DFT results

Crystal	Symmetry	measured	Theory	Remark	Result
TiICl₂	C2/m	-	r2SCAN+rVV10	-	maximum local magnetic moment 0.82 μB; volume magnetization μ0M 0.10 T; energy change from FM to the most stable non-FM ordering 4 meV per magnetic atom
BaNi₂CoO₆	P312	-	r2SCAN meta-GGA	the magnetic order is undecided	maximum local magnetic moment 0.84 μB; volume magnetization μ0M 0.09 T; energy change from FM to the most stable non-FM ordering 1 meV per magnetic atom
Cr₂VO₆	Pna2₁	-	r2SCAN+U	-	maximum local magnetic moment 2.14 μB; volume magnetization μ0M 0.67 T; energy change from FM to the most stable non-FM ordering 24.3 meV per magnetic atom
double perovskite La₂NiRuO₆	-	-	r2SCAN meta-GGA	-	maximum local magnetic moment 1.57 μB
Mn₅Nb₂O₁₂	R3̄	-	PBE+U	-	maximum local magnetic moment 4.31 μB; volume magnetization μ0M 0.00 T; energy change from FM to the most stable non-FM ordering -15 meV per magnetic atom
Li₃FeF₆ (lithium hexafluoroferrate(III))	R3̄	-	r2SCAN+U	-	maximum local magnetic moment 4.09 μB; volume magnetization μ0M 0.00 T; energy change from FM to the most stable non-FM ordering -1 meV per magnetic atom
antiperovskite Mn₃SnN	-	ordered moment 2.5 μB (powder, for Mn, 250 K, neutron diffraction), saturation moment per atom 0.396 μB (perovskite, ferromagnetic, per Mn atom)	r2SCAN meta-GGA	-	maximum local magnetic moment 3.17 μB; volume magnetization μ0M 0.00 T; spin polarization ratio at the Fermi energy (absolute value) 0.0 %; energy change from FM to the most stable non-FM ordering -195 meV per magnetic atom
ScCoNi₄	F4̄3m	-	r2SCAN meta-GGA	-	maximum local magnetic moment 1.89 μB; volume magnetization μ0M 0.52 T; spin polarization ratio at the Fermi energy (absolute value) 72 %; energy change from FM to the most stable non-FM ordering 87.9 meV per magnetic atom
Cr₄FeB₃	I4/mcm	-	r2SCAN meta-GGA	-	maximum local magnetic moment 1.79 μB; volume magnetization μ0M 0.00 T; spin polarization ratio at the Fermi energy (absolute value) 0.0 %; energy change from FM to the most stable non-FM ordering -28.5 meV per magnetic atom
Eu2PtSbCl	R3m	-	r2SCAN meta-GGA	-	maximum local magnetic moment 6.90 μB; volume magnetization μ0M 1.21 T; spin polarization ratio at the Fermi energy (absolute value) 75 %; energy change from FM to the most stable non-FM ordering 11 meV per magnetic atom
ZnMnTiO4	Imma	-	r2SCAN+U	-	maximum local magnetic moment 4.13 μB; volume magnetization μ0M 0.00 T; energy change from FM to the most stable non-FM ordering -34.5 meV per magnetic atom
CrSBr	I41md	CrSBr (orthorhombic FeOCl-type, Pmmn): ordered moment 3.09 μB (for Cr, 1.8 K, neutron powder diffraction); CrSBr (orthorhombic layered van der Waals, Pmmn): saturation moment per atom 0.9167 μB (single crystal, in a saturating field, magnetization)	DFT (PBE)	-	maximum local magnetic moment 2.73 μB; volume magnetization μ0M 0.53 T; energy change from FM to the most stable non-FM ordering 26 meV per magnetic atom
TiNbSi	I4/mmm	-	r2SCAN meta-GGA	the magnetic order is undecided	maximum local magnetic moment 0.37 μB; volume magnetization μ0M 0.12 T; spin polarization ratio at the Fermi energy (absolute value) 30 %; energy change from FM to the most stable non-FM ordering 0.0 meV per magnetic atom
ScCrO3	R3c	ScCrO3 (Pnma): ordered moment 2.7 μB (for Cr, 1.5 K, neutron powder diffraction)	r2SCAN meta-GGA	-	maximum local magnetic moment 2.34 μB; volume magnetization μ0M 0.00 T; energy change from FM to the most stable non-FM ordering -11 meV per magnetic atom
Rb₃GdV₂O₈	P3̄m1	-	DFT (PBE)	-	maximum local magnetic moment 6.80 μB; volume magnetization μ0M 0.00 T; energy change from FM to the most stable non-FM ordering 0.0 meV per magnetic atom
RbMnBr₃ (rubidium manganese tribromide)	P6₃/mmc	ordered moment 3.6 μB (CsNiCl3 type, for Mn, extrapolated to 0 K, neutron diffraction)	r2SCAN meta-GGA	-	maximum local magnetic moment 4.47 μB; volume magnetization μ0M 0.00 T; energy change from FM to the most stable non-FM ordering -36 meV per magnetic atom